Simulation summary

1. Na6Cl5Br (Cmmm): LDA (remark: doubtful: it includes the strain energy of another functional's geometry) heat of formation -1.92 eV atom⁻¹
2. V₂WTiO₈ (Pm, #6), constrained to the Hf₂WTiO₈ lattice: LDA near-Fermi-level density of states (DOS, window half-width ≈ 0.4 eV) 0.464 states/eV per atom, spin polarization ratio near the Fermi energy 64.93 %, highest spin magnetic moment among all atomic sites 1.595 μ_B
3. h-BN (P63/mmc): LDA average volume per atom 8.5 Å3/atom; vs experiment: volume = 9.04 Å³/atom (diffraction)
4. copper: optB88-vdW average volume per atom 12.2 Å3/atom; vs experiment: volume = 11.81 Å³/atom (diffraction)